Relaxed structures from a DFT study of Zr on Y's site in YOF (R-3m)

They can include metastable forms and reference structures, such as a clean host or a free molecule. Learned potentials proposed many of the starting structures, and made any amorphous part.

A periodic cell (F22O22Y21Zr, charge -4, atomic moments summing to 0.8 μB), relaxed in r2SCAN with forces of up to 0.32 eV/Å left:
66
Lattice="7.5924 -6.5752 0 -7.5924 -2.1917 6.2998 -1.8981 -7.6711 -6.2998" pbc="T T T"
F 0.113 -8.8 -5.677
Y 1.884 -9.834 -4.566
Y -1.969 -9.865 -4.535
Y 3.902 -13.2 -4.363
O -1.741 -7.754 -4.288
O -0.02 -10.93 -3.985
O 3.72 -10.903 -4.026
O 1.909 -7.643 -3.986
O -0.043 -13.128 -2.268
O 1.89 -9.858 -2.305
O -5.77 -9.898 -2.238
O -1.806 -9.759 -2.241
O 5.71 -9.752 -2.229
O -0.034 -6.702 -2.239
O 3.716 -6.586 -2.219
Zr -2.116 -7.547 -2.044
O -3.964 -6.474 -1.941
Y -3.768 -10.813 -1.755
Y -0.004 -10.929 -1.704
Y 3.845 -10.925 -1.738
Y -5.714 -7.699 -1.727
Y 1.858 -7.704 -1.694
Y 5.682 -7.56 -1.741
Y -0.096 -4.468 -1.748
F -5.647 -12.072 -0.699
F -1.915 -11.975 -0.687
F -7.616 -8.753 -0.653
F 3.763 -8.771 -0.657
F 1.823 -5.486 -0.693
F 1.768 -11.959 -0.591
F -3.791 -8.752 -0.633
F -1.89 -5.469 -0.622
F -0.004 -2.179 -0.635
F 0.152 -8.867 -0.549
F -1.876 -14.173 0.632
F -1.891 -7.683 0.6
F 5.638 -7.682 0.647
F -3.823 -10.928 0.685
F -5.691 -7.656 0.681
F 1.941 -7.625 0.716
F -3.803 -4.369 0.696
F -0.011 -4.378 0.69
F 3.73 -4.362 0.664
F -0.079 -10.977 0.782
Y -5.705 -5.42 1.749
Y 1.904 -5.435 1.746
Y -1.915 -12.146 1.804
Y -7.6 -8.724 1.763
Y -3.741 -8.725 1.78
Y -0.085 -8.737 1.768
Y 3.846 -8.703 1.799
Y -1.907 -5.571 1.772
O -1.936 -9.929 2.292
O 1.88 -9.829 2.297
O -7.525 -6.552 2.309
O -3.871 -6.53 2.281
O 0.058 -6.543 2.267
O 3.723 -6.522 2.307
O -1.915 -3.367 2.283
O -5.7 -5.492 4.042
O 0.053 -8.79 4.057
O -1.886 -5.382 4.05
Y -0.068 -6.582 4.547
Y -3.737 -6.579 4.559
Y -5.708 -3.334 4.595
F -1.895 -7.639 5.727

A periodic cell (F44O44Y43Zr, charge -4, atomic moments summing to 0.7 μB), relaxed in r2SCAN:
132
Lattice="-1.8981 -1.0959 12.5995 -11.3886 2.1917 -6.2998 3.7962 -10.9587 -6.2998" pbc="T T T"
O -7.438 -8.859 -10.582
O -5.688 -7.795 -8.539
O -7.575 -4.305 -8.547
Zr -7.775 -8.66 -8.33
Y -5.792 -5.585 -8.072
Y -3.808 -8.797 -8.018
F -1.905 -9.894 -6.99
F -3.812 -6.582 -7
F -9.482 -3.252 -6.968
F -7.581 -6.571 -6.925
F -7.573 -8.778 -5.715
F -9.369 1.03 -5.699
F -3.746 -8.718 -5.599
F -0.062 -8.734 -5.632
F -9.507 -5.459 -5.613
F -5.679 -5.467 -5.612
F -1.912 -5.482 -5.616
F -7.59 -2.193 -5.599
Y -1.907 -9.851 -4.557
Y -5.754 -9.832 -4.566
Y -7.598 -6.661 -4.551
Y -3.785 -6.558 -4.561
Y -9.487 -3.295 -4.56
Y -5.7 -3.307 -4.574
Y -7.598 0.002 -4.58
Y -0.011 -6.584 -4.546
Y 2.003 -9.923 -4.399
O -1.905 -7.652 -3.978
O -5.632 -7.637 -4.037
O 1.829 -7.613 -4.024
O -7.595 -4.395 -4.015
O -3.787 -4.366 -4.002
O -9.48 -1.109 -4.011
O -5.672 -1.108 -4.025
O -5.634 -9.897 -2.265
O -1.918 -9.855 -2.287
O -3.813 -6.567 -2.281
O -7.599 -6.514 -2.259
O -0.016 -6.549 -2.267
O -9.494 -3.286 -2.289
O -5.696 -3.295 -2.298
O -1.898 -3.289 -2.281
O -7.557 -0.023 -2.324
O -3.799 0.001 -2.29
O -11.281 0.059 -2.25
O 1.761 -9.781 -1.984
Y -9.46 -7.699 -1.756
Y -5.747 -7.706 -1.768
Y -1.9 -7.672 -1.722
Y 1.944 -7.659 -1.749
Y -7.605 -4.375 -1.732
Y -3.801 -4.39 -1.726
Y 0.008 -4.376 -1.726
Y -9.475 -1.065 -1.73
Y -5.683 -1.106 -1.741
Y -1.904 -1.093 -1.719
F -3.79 -8.771 -0.676
F -9.499 -5.455 -0.683
F -5.691 -5.468 -0.682
F -1.91 -5.478 -0.677
F -7.576 -2.185 -0.696
F -3.819 -2.21 -0.695
F 0.005 -2.202 -0.679
F -7.586 -8.766 -0.645
F -0.124 -8.703 -0.609
F -9.32 0.994 -0.592
F -9.485 -7.633 0.625
F -1.935 -1.134 0.635
F -0.026 -10.958 0.69
F -5.666 -7.667 0.668
F -1.964 -7.644 0.728
F -7.585 -4.372 0.67
F -3.782 -4.39 0.681
F -0.005 -4.414 0.678
F -9.49 -1.171 0.694
F -5.701 -1.108 0.67
Y -0.025 -8.758 1.726
Y -5.678 -5.456 1.74
Y -11.375 -2.227 1.727
Y -7.587 -2.202 1.728
Y -3.814 -8.769 1.757
Y -7.611 -8.73 1.775
Y -9.502 -5.584 1.787
Y -1.907 -5.494 1.765
Y -0.035 -2.198 1.762
Y -3.725 -2.129 1.799
O -5.68 -9.867 2.305
O -1.911 -9.865 2.303
O 1.823 -9.823 2.261
O -3.811 -6.575 2.318
O -0.002 -6.574 2.302
O -7.519 -6.534 2.27
O -1.894 -3.364 2.281
O -9.484 -3.312 2.293
O -5.686 -3.288 2.284
O -11.379 -0.079 2.251
O -7.606 -0.004 2.27
O -3.88 0.029 2.272
O -3.785 -8.767 4.034
O -0.008 -8.761 4.025
O -5.71 -5.494 4.023
O -1.903 -5.472 4.027
O -11.39 -2.184 4.006
O -7.575 -2.201 3.984
O -3.869 -2.254 4.055
Y -1.859 -3.151 4.531
Y -7.57 -0.009 4.547
Y -3.779 -0.048 4.545
Y -11.383 0.055 4.536
Y -1.881 -9.863 4.599
Y -3.808 -6.557 4.576
Y -0.007 -6.565 4.578
Y -9.484 -3.264 4.553
Y -5.716 -3.331 4.563
F -0.009 -10.963 5.623
F -1.903 -7.653 5.624
F -7.598 -4.365 5.642
F -3.803 -4.402 5.639
F 0 -4.358 5.589
F -9.419 -1.131 5.59
F -5.724 -1.11 5.639
F -1.902 -1.109 5.675
F -0.014 -6.558 6.967
F -5.683 -3.293 6.992
F -1.9 -3.303 6.982
F -7.593 0.01 6.997
Y -3.78 -4.36 8.034
Y -5.676 -1.093 8.033
Y -1.821 -1.058 8.046
O -1.908 -5.476 8.595
O -3.786 -2.187 8.589
O -1.947 -1.133 10.334

A periodic cell (F22O22Y21Zr, charge -4, net moment 1 μB), relaxed in HSE06 with forces of up to 0.11 eV/Å left:
66
Lattice="7.5924 -6.5752 0 -7.5924 -2.1917 6.2998 -1.8981 -7.6711 -6.2998" pbc="T T T"
F 0.105 -8.817 -5.669
Y 1.913 -9.867 -4.567
Y -1.984 -9.85 -4.52
Y 3.867 -13.271 -4.393
O -1.718 -7.717 -4.216
O 3.784 -10.966 -3.985
O 0 -10.933 -3.992
O 1.907 -7.679 -3.994
O -0.008 -13.152 -2.284
O -5.755 -9.902 -2.261
O 1.902 -9.87 -2.301
O 5.711 -9.833 -2.285
O -0.069 -6.638 -2.287
O -1.799 -9.84 -2.25
O 3.671 -6.623 -2.223
O -3.912 -6.449 -2.08
Zr -2.1 -7.672 -1.985
Y -3.774 -10.833 -1.78
Y -5.669 -7.708 -1.757
Y 0.011 -10.973 -1.721
Y 3.826 -10.903 -1.71
Y 1.824 -7.697 -1.716
Y -0.035 -4.416 -1.729
F -5.656 -12.086 -0.708
F -1.886 -12.014 -0.675
F -7.583 -8.764 -0.663
F 3.783 -8.769 -0.678
F 1.833 -5.495 -0.683
F -1.889 -5.45 -0.673
F -0.002 -2.201 -0.655
F 1.814 -12.006 -0.622
F -3.785 -8.761 -0.637
F 0.083 -8.835 -0.614
F -1.898 -7.669 0.535
F 5.664 -7.689 0.638
F -1.884 -14.221 0.666
F -3.819 -10.973 0.679
F -0.033 -10.981 0.736
F -5.685 -7.669 0.674
F 1.936 -7.668 0.691
F -3.821 -4.364 0.674
F 0.005 -4.365 0.687
F 3.77 -4.37 0.671
Y -1.915 -12.122 1.748
Y -7.535 -8.76 1.728
Y 1.925 -5.435 1.74
Y -3.682 -8.692 1.821
Y -0.11 -8.709 1.792
Y 3.846 -8.739 1.787
Y -1.894 -5.622 1.796
Y -5.729 -5.429 1.753
O -1.918 -9.991 2.242
O 0.107 -6.526 2.236
O 1.897 -9.853 2.297
O -7.583 -6.59 2.312
O -3.904 -6.5 2.252
O 3.738 -6.545 2.288
O -1.918 -3.374 2.27
O -5.712 -5.51 4.023
O 0.098 -8.829 4.058
O -1.865 -5.347 4.055
Y -1.907 -9.721 4.487
Y -3.666 -6.621 4.501
Y -0.099 -6.629 4.493
Y -5.683 -3.351 4.574
F -1.892 -7.67 5.73

A periodic cell (F22O22Y21Zr, charge -5, net moment 2 μB), relaxed in HSE06:
66
Lattice="7.5924 -6.5752 0 -7.5924 -2.1917 6.2998 -1.8981 -7.6711 -6.2998" pbc="T T T"
F 0.132 -8.8 -5.709
Y 1.879 -9.833 -4.597
Y -1.992 -9.872 -4.542
Y 3.881 -13.195 -4.41
O -1.747 -7.757 -4.34
O 3.7 -10.89 -4.071
O -0.013 -10.942 -4.019
O 1.926 -7.652 -4.013
O -0.04 -13.135 -2.292
O -5.787 -9.913 -2.254
O 1.903 -9.87 -2.348
O -1.754 -9.804 -2.279
O 0.011 -6.756 -2.281
O 5.715 -9.747 -2.234
Zr -2.203 -7.507 -2.214
O 3.717 -6.591 -2.234
O -4.022 -6.446 -2.057
Y 3.867 -10.931 -1.781
Y -3.74 -10.752 -1.797
Y -5.706 -7.725 -1.771
Y 5.684 -7.565 -1.766
Y -0.151 -4.548 -1.792
Y 0.014 -10.936 -1.737
Y 1.859 -7.728 -1.718
F -5.639 -12.073 -0.731
F -1.902 -11.978 -0.712
F -7.611 -8.755 -0.68
F 3.758 -8.785 -0.679
F 1.806 -5.508 -0.717
F 1.765 -11.95 -0.586
F -3.793 -8.723 -0.607
F -1.921 -5.508 -0.586
F 0.005 -2.182 -0.645
F 0.235 -8.933 -0.518
F -1.868 -14.163 0.583
F 5.624 -7.692 0.593
F 3.695 -4.355 0.61
F -3.81 -10.917 0.656
F -5.699 -7.653 0.663
F -1.877 -7.71 0.721
F 1.95 -7.624 0.712
F -3.809 -4.373 0.684
F -0.024 -4.397 0.669
F -0.09 -11.006 0.805
Y -5.702 -5.422 1.742
Y 1.894 -5.436 1.723
Y -1.908 -12.19 1.811
Y -0.074 -8.76 1.769
Y -7.602 -8.72 1.757
Y -3.734 -8.744 1.783
Y 3.879 -8.687 1.805
Y -1.906 -5.584 1.779
O -1.934 -9.947 2.299
O 1.887 -9.841 2.294
O -7.499 -6.56 2.297
O 0.061 -6.555 2.265
O -3.869 -6.54 2.274
O 3.693 -6.507 2.275
O -1.915 -3.396 2.258
O 0.055 -8.796 4.041
O -5.698 -5.501 4.021
O -1.881 -5.379 4.029
Y -3.737 -6.573 4.532
Y -0.066 -6.574 4.518
Y -5.711 -3.357 4.574
F -1.896 -7.636 5.688

A periodic cell (F22O22Y21Zr, charge -4, net moment 1 μB), relaxed in DD-RSH-CAM with forces of up to 0.10 eV/Å left:
66
Lattice="7.5924 -6.5752 0 -7.5924 -2.1917 6.2998 -1.8981 -7.6711 -6.2998" pbc="T T T"
F 0.12 -8.813 -5.671
Y 1.916 -9.866 -4.57
Y -1.986 -9.845 -4.51
Y 3.855 -13.281 -4.4
O -1.736 -7.697 -4.222
O 3.796 -10.973 -3.985
O 0.011 -10.936 -3.99
O 1.909 -7.675 -3.99
O 0.001 -13.153 -2.291
O -5.759 -9.905 -2.268
O -1.799 -9.878 -2.254
O 1.907 -9.869 -2.309
O 5.713 -9.84 -2.293
O -0.072 -6.63 -2.296
O 3.665 -6.621 -2.221
O -3.918 -6.43 -2.13
Zr -2.103 -7.706 -1.964
Y -3.776 -10.833 -1.783
Y -5.658 -7.713 -1.765
Y 0.02 -10.983 -1.721
Y 3.823 -10.889 -1.708
Y 1.815 -7.698 -1.715
Y -0.033 -4.414 -1.722
F -5.656 -12.088 -0.715
F -1.876 -12.016 -0.67
F -7.574 -8.768 -0.66
F 3.778 -8.769 -0.682
F 1.817 -5.501 -0.684
F -1.895 -5.429 -0.679
F 1.814 -11.996 -0.615
F 0.115 -8.86 -0.597
F -3.793 -8.766 -0.625
F 0.004 -2.201 -0.648
F -1.897 -7.666 0.556
F 5.657 -7.689 0.635
F -1.879 -14.215 0.671
F -3.817 -10.987 0.681
F -5.688 -7.659 0.674
F 1.941 -7.658 0.691
F -3.831 -4.359 0.668
F 0.006 -4.363 0.691
F 3.758 -4.362 0.665
F -0.039 -10.992 0.75
Y -1.913 -12.12 1.74
Y -7.529 -8.763 1.722
Y 1.924 -5.429 1.735
Y -3.678 -8.683 1.828
Y -0.113 -8.708 1.799
Y 3.839 -8.741 1.785
Y -1.894 -5.621 1.796
Y -5.74 -5.424 1.753
O -1.923 -9.988 2.248
O 0.109 -6.524 2.242
O 1.896 -9.854 2.303
O -7.589 -6.598 2.319
O -3.907 -6.491 2.255
O 3.738 -6.541 2.28
O -1.925 -3.377 2.269
O -5.718 -5.508 4.02
O 0.101 -8.83 4.06
O -1.859 -5.345 4.051
Y -1.908 -9.715 4.487
Y -3.659 -6.618 4.497
Y -0.094 -6.63 4.495
Y -5.681 -3.356 4.581
F -1.893 -7.669 5.731

A periodic cell (F22O22Y21Zr, charge -5, net moment 2 μB), relaxed in DD-RSH-CAM with forces of up to 0.14 eV/Å left:
66
Lattice="7.5924 -6.5752 0 -7.5924 -2.1917 6.2998 -1.8981 -7.6711 -6.2998" pbc="T T T"
F 0.145 -8.8 -5.716
Y 1.881 -9.831 -4.6
Y -1.989 -9.881 -4.546
Y 3.882 -13.196 -4.411
O -1.736 -7.764 -4.348
O 3.703 -10.887 -4.071
O -0.006 -10.944 -4.023
O 1.931 -7.655 -4.014
O 1.9 -9.869 -2.351
O -0.041 -13.135 -2.294
O -5.784 -9.913 -2.258
O -1.755 -9.815 -2.292
O 0.019 -6.753 -2.291
O 5.718 -9.747 -2.234
Zr -2.222 -7.497 -2.243
O 3.715 -6.594 -2.232
O -4.039 -6.436 -2.06
Y 3.865 -10.922 -1.782
Y -3.737 -10.753 -1.798
Y -5.713 -7.727 -1.772
Y 5.686 -7.56 -1.765
Y -0.15 -4.555 -1.793
Y 0.014 -10.939 -1.74
Y 1.861 -7.73 -1.718
F -5.642 -12.078 -0.731
F -1.897 -11.974 -0.712
F -7.609 -8.757 -0.68
F 3.756 -8.786 -0.682
F 1.8 -5.512 -0.715
F 1.755 -11.943 -0.576
F -3.804 -8.727 -0.6
F -1.922 -5.493 -0.577
F 0.009 -2.174 -0.638
F 0.248 -8.945 -0.509
F -1.861 -14.157 0.579
F 5.619 -7.699 0.59
F 3.692 -4.357 0.606
F -3.812 -10.917 0.652
F -1.88 -7.708 0.748
F -5.703 -7.648 0.662
F 1.952 -7.622 0.71
F -3.815 -4.374 0.685
F -0.023 -4.399 0.671
F -0.09 -11.006 0.817
Y -5.703 -5.419 1.746
Y 1.893 -5.436 1.721
Y -1.905 -12.185 1.812
Y -0.075 -8.761 1.774
Y -7.591 -8.72 1.753
Y -3.735 -8.743 1.784
Y 3.874 -8.689 1.804
Y -1.907 -5.585 1.782
O -1.938 -9.947 2.303
O 1.884 -9.84 2.295
O -7.501 -6.563 2.3
O 0.062 -6.554 2.267
O -3.87 -6.537 2.278
O 3.692 -6.508 2.276
O -1.917 -3.394 2.256
O 0.058 -8.799 4.042
O -5.693 -5.499 4.021
O -1.877 -5.376 4.03
Y -3.734 -6.573 4.531
Y -0.066 -6.576 4.517
Y -5.709 -3.361 4.573
F -1.893 -7.637 5.699

A periodic cell (F22O22Y21Zr, charge -5), relaxed in HSE06 with forces of up to 0.11 eV/Å left:
66
Lattice="7.5924 -6.5752 0 -7.5924 -2.1917 6.2998 -1.8981 -7.6711 -6.2998" pbc="T T T"
F 0.157 -8.82 -5.719
Y 1.892 -9.839 -4.581
Y -1.983 -9.882 -4.548
Y 3.907 -13.215 -4.37
O -1.718 -7.776 -4.325
O -0.018 -10.93 -4.001
O 3.724 -10.923 -4.034
O 1.906 -7.654 -4.001
O -0.038 -13.136 -2.293
O -5.758 -9.892 -2.276
O 1.891 -9.873 -2.331
O -1.808 -9.77 -2.275
O 5.723 -9.769 -2.263
O -0.041 -6.705 -2.272
O 3.667 -6.603 -2.218
Zr -2.118 -7.548 -2.081
O -3.988 -6.465 -1.976
Y 3.861 -10.926 -1.766
Y -3.763 -10.809 -1.78
Y -5.722 -7.703 -1.753
Y -0.084 -4.465 -1.77
Y -0.006 -10.946 -1.736
Y 1.839 -7.721 -1.719
F -5.634 -12.08 -0.758
F -1.896 -11.95 -0.693
F -7.599 -8.767 -0.675
F 3.764 -8.788 -0.699
F 1.788 -5.501 -0.702
F 1.735 -11.954 -0.593
F -3.815 -8.768 -0.638
F -1.886 -5.461 -0.637
F 0.017 -2.203 -0.639
F 0.177 -8.897 -0.541
F -1.874 -14.177 0.6
F -1.902 -7.684 0.566
F 5.632 -7.701 0.622
F 3.701 -4.342 0.618
F -3.841 -10.963 0.662
F -5.709 -7.651 0.662
F 1.985 -7.625 0.685
F -3.819 -4.364 0.657
F -0.011 -4.377 0.688
F -0.087 -10.986 0.796
Y -5.73 -5.407 1.738
Y 1.928 -5.432 1.726
Y -1.918 -12.166 1.782
Y -7.587 -8.735 1.751
Y -3.704 -8.694 1.809
Y -0.143 -8.73 1.796
Y 3.835 -8.718 1.775
Y -1.895 -5.626 1.793
O -3.904 -6.496 2.244
O 0.108 -6.543 2.221
O -1.962 -9.987 2.256
O 1.893 -9.832 2.283
O -7.539 -6.57 2.301
O 3.74 -6.527 2.298
O -1.929 -3.365 2.271
O -5.714 -5.506 4.014
O -1.854 -5.336 4.043
O 0.087 -8.839 4.055
Y -1.922 -9.711 4.5
Y -3.674 -6.602 4.494
Y -0.107 -6.632 4.479
Y -5.684 -3.363 4.564
F -1.896 -7.651 5.727

A periodic cell (F22O22Y21Zr, charge -5), relaxed in DD-RSH-CAM:
66
Lattice="7.5924 -6.5752 0 -7.5924 -2.1917 6.2998 -1.8981 -7.6711 -6.2998" pbc="T T T"
F 0.153 -8.822 -5.717
Y -1.978 -9.871 -4.551
Y 1.89 -9.839 -4.584
Y 3.911 -13.218 -4.381
O -1.712 -7.777 -4.324
O -0.016 -10.932 -3.998
O 3.723 -10.913 -4.028
O 1.901 -7.661 -3.995
O -0.037 -13.13 -2.298
O -5.755 -9.895 -2.28
O 1.888 -9.872 -2.33
O -1.807 -9.778 -2.279
O 5.721 -9.775 -2.268
O -0.031 -6.701 -2.275
O 3.666 -6.613 -2.224
Zr -2.125 -7.543 -2.066
O -3.987 -6.467 -1.947
Y 3.861 -10.935 -1.761
Y -3.762 -10.808 -1.775
Y -0.087 -4.467 -1.766
Y -0.007 -10.942 -1.727
Y -5.715 -7.702 -1.749
Y 1.839 -7.721 -1.714
F -5.644 -12.082 -0.749
F -1.898 -11.954 -0.695
F -7.597 -8.765 -0.678
F 3.762 -8.79 -0.697
F 1.798 -5.499 -0.703
F 1.735 -11.958 -0.596
F 0.167 -8.888 -0.551
F -3.812 -8.774 -0.637
F -1.881 -5.457 -0.635
F 0.017 -2.201 -0.646
F -1.875 -14.175 0.6
F -1.901 -7.68 0.551
F 5.633 -7.703 0.621
F 3.708 -4.346 0.629
F -3.844 -10.96 0.666
F -5.712 -7.657 0.665
F 1.975 -7.63 0.686
F -3.82 -4.363 0.665
F -0.006 -4.373 0.687
F -0.078 -10.987 0.785
Y -7.594 -8.738 1.75
Y -5.731 -5.411 1.735
Y 1.926 -5.432 1.724
Y -1.919 -12.164 1.779
Y -3.7 -8.694 1.805
Y -0.144 -8.721 1.791
Y 3.836 -8.716 1.772
Y -1.9 -5.624 1.793
O -3.912 -6.495 2.244
O 0.111 -6.532 2.222
O -1.955 -9.994 2.253
O 1.895 -9.838 2.288
O -7.542 -6.568 2.304
O 3.731 -6.532 2.301
O -1.924 -3.355 2.277
O -5.714 -5.5 4.008
O -1.86 -5.332 4.041
O 0.094 -8.839 4.05
Y -1.917 -9.711 4.494
Y -3.673 -6.609 4.49
Y -0.111 -6.632 4.477
Y -5.683 -3.36 4.566
F -1.895 -7.654 5.72
